DFT results

According to PET-OMat-S (machine-learned potential), RbKNaP (P63mc) has an average volume per atom of 33.6 A^3/atom. According to DFT (r2SCAN), Ta4Cr (R-3m) has an average volume per atom of 16.7 A^3/atom. According to DFT (r2SCAN), MnNi3Ga2 (P-3m1) has an average volume per atom of 12.0 A^3/atom. At the optB88-vdW level, SnGeSiO6 (P312) shows an average volume per atom of 9.9 A^3/atom. At the DFT (r2SCAN) level, MnCo2Zn4 (R-3m) shows an average volume per atom of 12.9 A^3/atom. According to hybrid DFT (HSE06), TaZrSi (Fmmm) has an average volume per atom of 17.3 A^3/atom. At the DFT (r2SCAN) level, KPO3 (R3m) shows an average volume per atom of 16.5 A^3/atom. In the lab, KPO3 (Pnma) shows a volume of 17.11 Å³/atom (diffraction). At the DFT-LDA level, YGaOSe2 (P4/nmm) shows an average volume per atom of 18.5 A^3/atom. According to DFT (PBEsol), KIF2 (P63/mmc) has an average volume per atom of 25.6 A^3/atom. According to r²SCAN+D3(BJ), 3R-WSe2 (R3m) (+1% biaxial strain in the (0001) plane) has an average volume per atom of 20.9 A^3/atom. Experimentally, unstrained WSe2 (P63/mmc) has a volume of 20.15 Å³/atom (diffraction). According to hybrid DFT (HSE06), TiAl3-type VPt3 (+1% biaxial strain in the (100) plane) has an average volume per atom of 15.0 A^3/atom. In experiments on unstrained VPt3 (I4/mmm), the volume is 14.36 Å³/atom (diffraction). At the rVV10 level, SnZnSe2 (R3m) (at 4 GPa) shows an average volume per atom of 25.6 A^3/atom. According to DFT (r2SCAN), Sr8RuIr3 (Pm-3m) has an average volume per atom of 31.4 A^3/atom. At the DFT (r2SCAN) level, AgCuIn2 (I4/mmm) shows an average volume per atom of 18.8 A^3/atom. At the DFT (PBEsol) level, Ti2GaS (R3m) shows an average volume per atom of 15.7 A^3/atom. At the hybrid DFT (HSE06) level, ordered SrZnGe0.5Sn0.5 (P-6m2) shows an average volume per atom of 26.7 A^3/atom.